DFT results

DFT (r2SCAN) gives SrMg3Pt2 [#12] a theoretical Eg of 0.00 eV. r²SCAN+rVV10 predicts that NaInPu2Cl8 [#10] has a theoretical Eg of 1.07 eV. hybrid DFT (HSE06) gives matlockite-type NdOCl (remark: 4f levels left out) a theoretical Eg of 6.06 eV. In the lab, NdOCl (P4/nmm) shows a band gap of 4.57 eV (nanostructure). hybrid DFT (HSE06) gives K2MgPd2O6 [C2/m] a theoretical Eg of 3.24 eV.